{"compound": "Pd2HfIn", "space_group": "No. 225", "method": "LAK", "formation energy from the elements [eV/atom]": -0.61}
{"compound": "RuIn3", "space_group": "No. 136", "system": "on the r2SCAN structure", "method": "G0W0@r²SCAN, plus r²SCAN's shift by spin-orbit coupling", "theoretical lowest direct bandgap [eV]": 0.90}
{"compound": "TeCl4", "space_group": "No. 15", "method": "RPBE", "remark": "it relaxed far from the starting structure", "a-axis lattice constant [Å]": 19.349, "b-axis lattice constant [Å]": 11.237, "unit cell dimension c [Å]": 18.284, "beta [degrees]": 111.62}
{"compound": "RbInS2", "space_group": "No. 15", "method": "LAK", "a-axis lattice constant [Å]": 11.265, "b-axis lattice constant [Å]": 11.265, "unit cell dimension c [Å]": 15.643, "beta [degrees]": 100.49, "experiment": "a = 11.065, b = 11.064, c = 15.58 Å (single crystal, 153 K, single-crystal X-ray diffraction, on the paper's own axes)"}
{"compound": "LiF", "space_group": "No. 225", "method": "PET-MAD, harmonic, on a structure that the potential relaxed and DFT didn't", "remark": "without LO-TO splitting", "highest-frequency Γ mode without LO–TO splitting [cm⁻¹]": 306, "experiment": "highest zone-centre phonon 305.2 cm⁻¹"}
{"compound": "MgAgAs-type ErPdSb", "method": "GGA-PBE", "elastic constant C33 [GPa]": 143, "elastic constant C44 [GPa]": 48.8, "elastic constant C66 [GPa]": 48.8}
{"compound": "Y5Si3", "space_group": "P63/mcm", "method": "LDA", "a-axis lattice constant [Å]": 8.307, "unit cell dimension c [Å]": 6.226, "experiment": "a = 8.429, c = 6.352 Å (Mn5Si3 type)"}
{"compound": "antifluorite Mg2Pb", "method": "B3LYP", "theoretical band gap [eV]": 0.53}
{"compound": "ErAu2", "space_group": "No. 139", "method": "HSE06+D3", "a-axis lattice constant [Å]": 3.612, "unit cell dimension c [Å]": 8.845, "experiment": "a = 3.662, c = 8.92 Å (MoSi2 type)"}
{"compound": "Co2B", "space_group": "I4/mcm", "method": "vdW-DF-cx", "formation energy from the elements [eV/atom]": -0.27}
{"compound": "spinel CdCr2S4", "space_group": "Fd-3m", "method": "r²SCAN+D3", "remark": "D3 may have made this false", "spin magnetic moment of Cr [Bohr magnetons]": 2.79, "experiment": "ordered moment 3 μB (normal cubic spinel, single crystal, for Cr, 2 K, SQUID magnetometry)"}
{"compound": "Hg3Se2Br2", "space_group": "C2/m", "method": "PBE+D3", "a-axis lattice constant [Å]": 17.568, "b-axis lattice constant [Å]": 9.311, "unit cell dimension c [Å]": 9.951, "beta [degrees]": 90.57, "experiment": "a = 17.529, b = 9.408, c = 9.775 Å (on the paper's own axes)"}
{"compound": "skutterudite IrSb3", "method": "revPBE+D3", "theoretical band gap [eV]": 0.23}
{"compound": "Yb2Ni12P7", "space_group": "No. 174", "method": "LDA", "magnetic moment per atom [Bohr magnetons per atom]": 0.00}
{"compound": "Heusler-type Mn3Si", "method": "PET-OMATPES (a learned potential that was trained on r²SCAN), at its own relaxed structure and not DFT's", "formation energy from the elements [eV/atom]": -0.31, "experiment": "formation enthalpy -136.8 kJ/mol"}
{"compound": "cubic InP", "space_group": "No. 216", "method": "vdW-DF-cx", "remark": "without LO-TO splitting", "highest-frequency Γ mode without LO–TO splitting [cm⁻¹]": 295, "experiment": "highest zone-centre phonon 306.9 cm⁻¹ (zinc blende (B3), confocal micro-Raman)"}